Simulation summary

When triclinic Cu4O(AsO4)2 (space group P-1, No. 2) is calculated with r2SCAN and HSE06, the total (electronic + ionic) dielectric constant is 10.
When cubic ordered AlSb0.25As0.75 (space group P-43m, No. 215) is calculated with r2SCAN+rVV10 and r2SCAN, the maximum squared thickness-shear coupling factor is 0.1 %, the largest thin-film piezoelectric coefficient e31,f is 0.07 C/m2 and the max. energy harvesting FoM is 0.1 GPa.
When Al2SeO6 (space group Pnnm) is calculated with r²SCAN, the clamped-ion dielectric permittivity ε(∞) is 3.42, the ionic permittivity is 5.64, the optical refractive index is 1.85, the n_max − n_min is 0.128, the below-gap reflectance is 0.089 and the electronic polarizability volume is 9.02 Å³ per formula unit.
When triclinic CuZn2WO6 (space group P1, No. 1) is calculated with r2SCAN and HSE06 (remark: signs depend on the cell's orientation), the d21 coefficient is -11.4 pC/N, the d22 coefficient is 1.5 pC/N, the d23 coefficient is 29.3 pC/N, the d24 coefficient is 18.0 pC/N, the d25 coefficient is -4.8 pC/N and the d26 coefficient is -9.4 pC/N.
We ran r2SCAN+rVV10 on cubic Hf(BH4)4 (space group P-43m, No. 215) (remark: has imaginary modes; without LO-TO splitting) and found that its highest-frequency Γ mode without LO–TO splitting is 2690 cm⁻¹.
We ran r²SCAN on rock-salt YBi (space group Fm-3m) and found that its temperature coefficient of resistivity at 300 K is 0.35 % per K, its resistivity ρ at T = 77 K is 4.8 uOhm cm, its ρ_wire (8 nm, 300 K, best of three axes) is 99 uOhm cm, its current-weighted electron mean free path at 300 K is 32 nm, its Drude relaxation time at 300 K is 43 fs and its Wiedemann–Franz electronic thermal conductivity at 300 K is 28 W/(m K).
We ran r2SCAN+rVV10 on 1T-HfTe2 (space group P-3m1) (remark: without LO-TO splitting) and found that its highest-frequency Γ mode without LO–TO splitting is 181 cm⁻¹.
When monoclinic ScV2O6 (space group Cm, No. 8) (300 K) is calculated with r2SCAN+U, the median vg of heat-carrying phonons along the direction of lowest κ is 1.8 km s⁻¹ and the median phonon scattering time for heat-carrying modes in the direction of poorest heat conduction is 2.4 ps.
When tetragonal Ca8P5Cl (space group I-4, No. 82) is calculated with r²SCAN, the one-dimensional rms displacement of Ca atoms at 0 K is 0.053 angstrom, the one-dimensional rms displacement of P atoms at 0 K is 0.054 angstrom and the one-dimensional rms displacement of Cl atoms at 0 K is 0.066 angstrom.
When beta-tellurium dioxide is calculated with HSE06, the clamped-ion dielectric permittivity ε(∞) is 4.30, the optical refractive index is 2.07, the n_max − n_min is 0.375, the below-gap reflectance is 0.122 and the electronic polarizability volume is 5.73 Å³ per formula unit. Experiment gives it a refractive index of 2.18 (tellurite, orthorhombic, at 671 nm) and a size of the birefringence of 0.35 (tellurite, single crystal, at 671 nm). Experiment gives TeO2 (alpha, tetragonal paratellurite, P41212) an electronic permittivity of 5.38 (single crystal, along c, 300 K, FT-IR reflectance).
When tetragonal V5RuSi2 (space group P-4m2, No. 115) is calculated with r²SCAN, the a-axis resistivity at 300 K is 56 uOhm cm and the electrical resistivity along the c axis at 300 K is 40 uOhm cm.
We ran HSE06 + spin-orbit coupling on electrons in AgAuS (space group P21/m) and found that its Seebeck coefficient at 900 K and a carrier concentration of 1e+18 cm⁻³ is -401 μV/K, its Seebeck coefficient at 900 K and a carrier concentration of 1e+19 cm⁻³ is -256 μV/K and its Seebeck coefficient at 900 K and a carrier concentration of 1e+20 cm⁻³ is -100 μV/K.
We ran r²SCAN on cubic Sc4C3 (space group I-43d, No. 220) (300 K) and found that its frequency at 50% cumulative lattice thermal conductivity is 118 cm⁻¹ and its frequency at 90% cumulative lattice thermal conductivity is 263 cm⁻¹.
We ran r²SCAN on hexagonal gallium(II) sulfide (GaS) (space group P-6m2, No. 187) and found that its powder d_eff is 13.5 pm/V, its maximum SHG coefficient d for parallel pump and harmonic polarizations is 19.5 pm/V and its Miller's ratio is 0.114 pm/V.
When cubic FrY3F10 (space group Fm-3m, No. 225) (300 K) is calculated with r²SCAN, the frequency at 50% cumulative lattice thermal conductivity is 49 cm⁻¹ and the frequency at 90% cumulative lattice thermal conductivity is 167 cm⁻¹.
We ran r²SCAN on LaRhTeO6 (space group P-31c) (at 600 K) and found that its size of cubic forces relative to harmonic forces in per cent for classical thermal motion is 19, its percent 4-phonon contribution to τ⁻¹ of heat-carrying phonons is 7 and its wave-like tunneling share of κL in percent is 11.